According to DFT-PBE, a sheet of NbTe2 (remark: without LO-TO splitting) has a highest-frequency Γ mode without LO–TO splitting of 241 1/cm.
At the HSE06@PBE level, Al4TeSe2S (space group P3m1) (+1.6% strain applied along the [1-100] axis) shows a calculated bandgap energy of 1.14 eV.
At the DFT-PBEsol level, NiCoMn2 (space group P4/mmm) shows a cell volume per atom of 11.5 Å^3/atom.
According to PET-OMAD-S (machine-learned potential), Cr5B3 (space group I4/mcm) (-3.6% strain applied along the [001] axis) has a cell volume per atom of 8.8 Å^3/atom. When unstrained Cr5B3 (I4/mcm) is measured, the volume is 9.91 Å³/atom (diffraction).